{"formula": "MgSnGe2O4", "sg": "I4mm", "case": "under 1.5 GPa pressure", "xc": "rev-vdW-DF2", "(V − V_0)/V_0 [%]": -2.836}
{"formula": "Hf4Tl3", "sg": "P6/mmm", "xc": "DFT (PBE)", "remark": "doubtful: it includes the strain energy of another functional's geometry", "formation energy per atom [eV per atom]": 0.17}
{"formula": "cubic SrSnO3", "sg": "Pm-3m", "xc": "rev-vdW-DF2", "V/N [Å^3/atom]": 14.0, "experiment": "SrSnO3 (Pnma): volume 13.07 Å³/atom (diffraction)"}
{"formula": "A-type Y2O3", "sg": "P-3m1", "xc": "HSEsol", "calculated direct gap E_g,dir [eV]": 6.080, "experiment": "Y2O3 (cubic, Ia-3): band gap 5.6 eV"}
{"formula": "W2PtNi", "sg": "Pmmm", "case": "biaxially strained by +0.5% in the (001) plane", "xc": "DFT (PBE)", "lowest ω_opt(Γ) (< 0 if imaginary) [cm-1]": 79.63}
{"formula": "MoSeTe", "sg": "P3m1", "case": "biaxially strained by +1.5% in the (0001) plane", "xc": "PBE0@PBE", "calculated direct gap E_g,dir [eV]": 1.739}
{"formula": "MgHgTe10", "sg": "C2/m", "case": "at 4 GPa", "xc": "r2SCAN meta-GGA", "mean density of states in a window of roughly ±0.4 eV centred on E_F [states/eV per atom]": 0.350}
{"formula": "ZnTe", "sg": "F-43m", "case": "+2% biaxial strain in the (111) plane", "xc": "GLLB-SC", "calculated direct gap E_g,dir [eV]": 1.450, "experiment": "unstrained ZnTe (F-43m): band gap 2.26 eV"}
{"formula": "Pb3SiC2", "sg": "P3m1", "case": "under 3 GPa pressure", "xc": "DFT (PBE)", "lattice constant a [Å]": 3.356, "unit cell dimension c [Å]": 12.37, "crystallographic density D_x [g/cm^3]": 9.275, "nearest-neighbor distance averaged over all atoms [Å]": 2.251, "mean first-shell distance ⟨R⟩ for the Pb site [Å]": 2.350}
{"formula": "hcp Y", "case": "uniaxial strain ∥ [11-20]: +0.75%", "xc": "PET-OMat-S (machine-learned potential)", "lowest ω_opt(Γ) (< 0 if imaginary) [cm-1]": 77.54}
{"formula": "Mg3Zn2O5", "sg": "R-3m", "case": "-4.5% biaxial strain in the (0001) plane, other dimensions held", "xc": "r2SCAN meta-GGA", "effective mass of electrons [mₑ]": 0.39}
{"formula": "Al2NP", "sg": "P-4m2", "xc": "DFT (PBE)", "lowest ω_opt(Γ) (< 0 if imaginary) [cm-1]": 211.3}
{"formula": "TiTaC", "sg": "R3m", "xc": "DFT (PBEsol)", "V/N [Å^3/atom]": 13.3}
{"formula": "Mg3ZnO4", "sg": "Pmmm", "case": "-1% uniaxial strain along [100]", "xc": "DFT (PBEsol)", "lattice constant a [Å]": 2.963, "lattice parameter b [Å]": 4.238, "unit cell dimension c [Å]": 5.980, "crystallographic density D_x [g/cm^3]": 4.474, "nearest-neighbor distance averaged over all atoms [Å]": 2.097, "shortest Zn–neighbor distance in the first coordination shell [Å]": 2.119}
{"formula": "FePtPdNi", "sg": "Pmmm", "xc": "DFT (PBE)", "mean density of states in a window of roughly ±0.2 eV centred on E_F [states/eV per atom]": 0.868, "Fermi velocity averaged over the Fermi surface [10⁵ m/s]": 2.956, "spin polarization near E_F [%]": -58.88, "largest local spin magnetic moment μ_spin [μB]": 3.185}
{"formula": "3C-SiC", "sg": "F-43m", "case": "biaxially strained by +1% in the (111) plane", "xc": "DFT (PBEsol)", "lowest ω_opt(Γ) (< 0 if imaginary) [cm-1]": 768.7, "⟨ε_∞⟩": 7.093, "directionally averaged long-wavelength refractive index": 2.663, "signed birefringence (n_ε − n_ω)": -0.017, "experiment": "unstrained SiC (6-layer polytype, P63mc): size of the birefringence 0.043 (at 589 nm, Thibault's sodium-light value); unstrained SiC (F-43m): electronic permittivity 6.52; unstrained SiC (zincblende, F-43m): refractive index 2.6"}
{"formula": "CoNiAl2", "sg": "P4/mmm", "case": "biaxially strained by +2.4% in the (100) plane", "xc": "DFT (PBE)", "calculated bandgap [eV]": 0.00}
{"formula": "rocksalt CaS", "case": "uniaxial strain ∥ [001]: +2%", "xc": "WC", "remark": "doubtful: it includes the strain energy of another functional's geometry", "strain energy [meV per atom]": 6.001}
{"formula": "VMoO5", "case": "sheet", "xc": "r2SCAN meta-GGA", "remark": "doubtful", "largest local spin magnetic moment μ_spin [μB]": 0.628}
{"formula": "Cd3Se2Te", "sg": "Cmc21", "case": "uniaxial strain ∥ [100]: -3.6%", "xc": "DFT (PBEsol)", "remark": "without LO-TO splitting", "top zone-centre optical mode [cm-1]": 190}
{"formula": "BaPbZr2O6", "sg": "Pmm2", "xc": "DFT (PBEsol)", "remark": "without LO-TO splitting", "top zone-centre optical mode [cm-1]": 712}
{"formula": "SbGaSe2Te", "sg": "C2/m", "case": "biaxially strained by +2% in the (100) plane", "xc": "r2SCAN+D3(BJ)", "remark": "doubtful", "strain energy [meV per atom]": 5.350}
{"formula": "CuPt-ordered GaAlAs2", "xc": "r2SCAN meta-GGA", "remark": "without LO-TO splitting", "top zone-centre optical mode [cm-1]": 364}
{"formula": "InBN2", "sg": "R3", "case": "on the lattice of ScBN2", "xc": "DFT (PBE)", "remark": "doubtful", "mean density of states in a window of roughly ±0.4 eV centred on E_F [states/eV per atom]": 0.102}
{"formula": "Hf2TiSiO8", "sg": "I-4m2", "xc": "DFT (PBEsol)", "V/N [Å^3/atom]": 11.3}
{"formula": "HgGeSe2", "sg": "Pmn21", "case": "+2.4% biaxial strain in the (001) plane", "xc": "HSE06 hybrid DFT", "remark": "doubtful", "calculated bandgap [eV]": 1.00}
{"formula": "ZrTiNbN3", "sg": "Imm2", "xc": "MACE-MPA-0 (machine-learned potential)", "V/N [Å^3/atom]": 11.0}
{"formula": "Mo2VN3", "sg": "Cmc21", "xc": "r2SCAN meta-GGA", "calculated bandgap [eV]": 0.00}
{"formula": "CaMn3Ge4O12", "sg": "Im-3", "xc": "r2SCAN meta-GGA", "net magnetization [μB per atom]": 0.25}
{"formula": "In2PAs", "sg": "P-4m2", "xc": "RPBE", "lowest ω_opt(Γ) (< 0 if imaginary) [cm-1]": 59.49}
{"formula": "Hf4ZrC5", "sg": "R-3m", "case": "biaxially strained by +1% in the (0001) plane", "xc": "DFT (PBE)", "strain along the (0001) plane normal [%]": -0.530}
{"formula": "Pt2PdNiSi4", "sg": "Pm", "case": "biaxially strained by -1.5% in the (001) plane", "xc": "DFT (PBEsol)", "largest Pd–ligand distance in the first coordination shell [Å]": 2.875, "strain along the (001) plane normal [%]": 1.587}